Simulation summary

compound, space group, case, theory, remark, result, experimental value
Pt1 Rh1, "R-3m, No. 166", "nickel replacing platinum (Ni_Pt), 12.5% Ni doping", r2SCAN meta-GGA, doubtful, total spin moment m_s of the cell 3.785 μB; largest local spin magnetic moment μ_spin 1.129 μB, -
Be1 Se2 Zn1, "P3m1, No. 156", "neutral beryllium vacancy defect (Vac_Be), 36-site supercell, all Δμ = 0 relative to the elemental phases", PW91, doubtful: it includes the strain energy of another functional's geometry, defect formation energy 3.04 eV, -
Ga1 O3 Sc1, "P3m1, No. 156", "freestanding sheet, N = 2 layers", GGA-PBEsol, doubtful, work function Φ 4.57 eV, -
BaAsBr, Cc, "(010) surface, 9.8 Å film", HSE06 hybrid DFT, "doubtful: the cells may differ in a second way, such as a distortion that only some of them made, so their differences needn't come from the stated change", electron affinity 2.96 eV, -
cubic cadmium(II) telluride, -, "(110) slab, t_film = 16.1 Å", PBE0@PBE, -, calculated minimum direct band gap 2.566 eV, bulk CdTe (F-43m): band gap 1.44 eV (298 K)
Sb4AsTe4Br, -, "neutral Te vacancy (site 2 of 4) in a sheet, 20-atom cell", GGA-PBE, doubtful, work function Φ 4.89 eV, -
BaPtP, P213, "neutral P vacancy, 24-atom cell, from the pure elements", r2SCAN meta-GGA, doubtful: it includes the strain energy of another functional's geometry, defect formation energy 2.86 eV, -
Li6 O4 Zn1, "P4_2/nmc, No. 137", "aluminum replacing zinc (Al_Zn), substitution level 1/4", GGA-PBE, -, unit-cell edge length a 6.586 Å; lattice constant c 4.701 Å; average distance from the dopant site to its 4 nearest neighbors 1.823 Å; volumetric strain based on volume per atom 0.985 %, -
Co1 Mn1 P2, "Pmn2_1, No. 31", "(010) slab, t_film = 5.1 Å", PET-OMat-S (machine-learned potential), -, surface energy 2.19 J m-2, -
As1 Cu2, "P4/nmm, No. 129", "(100) slab, t_film = 5.6 Å", GGA-PBEsol, -, mean NN distance 2.391 Å; film thickness t from the outermost nuclear positions 3.962 Å; closest atom–atom distance 2.351 Å, -
Mn1 Zn1, "Pm-3m, No. 221", "(110) slab, t_film = 12.5 Å", SevenNet-0 (machine-learned potential), -, surface energy 1.14 J m-2, -
thortveitite-type Mg2As2O7, C2/m, "(110) surface, 15.5 Å film", PBE+D3, -, electron affinity 4.11 eV, -
antifluorite dilithium selenide, -, -, GGA-PBE, -, atomic volume 18.1 Å^3/atom, volume 18.05 Å³/atom (diffraction)
Fe2STe, -, sheet, GGA-PBEsol, doubtful, work function Φ 4.85 eV, -
C2 Ge2 Si3 Sn1, "Pm, No. 6", -, PET-MAD-S 1.6 (machine-learned potential), -, atomic volume 16.4 Å^3/atom, -
Al1 Ga1 N3 Sc1, "P3m1, No. 156", "(11-20) slab, t_film = 9.2 Å", GGA-PBE, -, valence band maximum below the vacuum level 4.38 eV, -
α-diplatinum silicide, -, "(100) slab, t_film = 9.8 Å", GGA-PBEsol, -, work function Φ 5.31 eV, Pt2Si (I4/mmm): work function 5.6 eV
ordered Ga0.8Al0.2Sb, "Cm, No. 8", "neutral antimony vacancy defect (Vac_Sb) (site 3 of 5), 30-site supercell, all Δμ = 0 relative to the elemental phases", r2SCAN meta-GGA, doubtful: it includes the strain energy of another functional's geometry, defect formation energy 3.34 eV, -
antimonic oxide, "C2/c, No. 15", "titanium replacing antimony (Ti_Sb), substitution level 1/8", GGA-PBE, -, ΔE_sub -3.78 eV, -
VNbO4, I-4m2, -, GGA-PBEsol, -, electronic density of states near the Fermi level (within about 0.2 eV) 0.571 states/eV per atom; spin polarization near the Fermi level 89.72 %; largest local spin magnetic moment μ_spin 1.646 μB, -
ordered In0.5Ga0.5Se, "R3m, No. 160", -, PBE+D3(BJ), -, bulk modulus B 29 GPa, -
Al1 B1 N2, "P-4m2, No. 115", "lead replacing aluminum (Pb_Al), substitution level 1/8", r2SCAN meta-GGA, -, total spin moment m_s of the cell 1 μB; largest local spin magnetic moment μ_spin 0.156 μB, -
ordered Hg0.2Zn0.8S, "R3m, No. 160", -, GGA-PBEsol, -, direction-averaged hole mass m_h (harmonic mean) 0.433 m_e, -
Cl1 Mg2 P1, "P-6m2, No. 187", "(11-20) slab, t_film = 11.2 Å", DFT-LDA, doubtful: it includes the strain energy of another functional's geometry, surface energy 0.39 J m-2, -
cubic cadmium monosulfide, "F-43m, No. 216", -, PBEsol+D3(BJ), -, aggregate compressional wave velocity V_P 4.314 km s⁻¹; S-wave velocity of the polycrystalline material 1.755 km s⁻¹; Debye temperature derived from elastic moduli 205.8 K, "CdS (P63mc): longitudinal speed of sound 4.47 km/s, transverse speed of sound 1.8 km/s (300 K); CdS (wurtzite, P63mc): Debye temperature 220 K"
Hf1 Si8 Ta3 Ti4, "Pmm2, No. 25", -, GGA-PBE, -, mass density 7.528 g/cm3; mean NN distance 2.609 Å; unit-cell edge length a 3.560 Å; b 7.569 Å; lattice constant c 9.311 Å; average distance d_avg from Ti to the 12 nearest atoms 2.808 Å, -
HfZrGeSiO8, Pm, -, GGA-PBEsol, -, formation enthalpy -2.80 eV per atom, -
Cu1 Ni1, -, "(11-20)-oriented film, around 7 Å thick, {110} surface in the parent cubic setting, substitutional Pt on the outermost Cu sites", GGA-PBEsol, -, mean NN distance 2.438 Å; vertical distance between the top and bottom atoms 6.380 Å; minimum distance d_min from a substitution site to any atom in the rest of the slab 2.492 Å, -
ordered Cd0.5Zn0.5Te, "P1, No. 1", "aluminum replacing zinc (Al_Zn) (site 2 of 2), substitution level 1/8", r2SCAN meta-GGA, -, unit-cell edge length a 4.454 Å; b 7.779 Å; lattice constant c 7.861 Å; average distance from the dopant site to its 4 nearest neighbors 2.674 Å; volumetric strain based on volume per atom 1.258 %, -
chalcopyrite-type zinc germanium diphosphide, -, -, DFT-LDA, -, atomic volume 19.2 Å^3/atom, volume 20.05 Å³/atom (diffraction)
ordered Hf0.5Zr0.5Mo2, "F-43m, No. 216", "neutral zirconium vacancy defect (Vac_Zr), 24-site supercell, all Δμ = 0 relative to the elemental phases", PET-MAD-S 1.6 (machine-learned potential), -, defect formation energy 4.26 eV, -
CaF2, Fm-3m, "(111) surface, 18.8 Å film", GGA-PBEsol, doubtful: it includes the strain energy of another functional's geometry, surface energy 0.43 J m-2, "surface energy 0.45 J/m² (fluorite, single crystal, (111) face, cleavage)"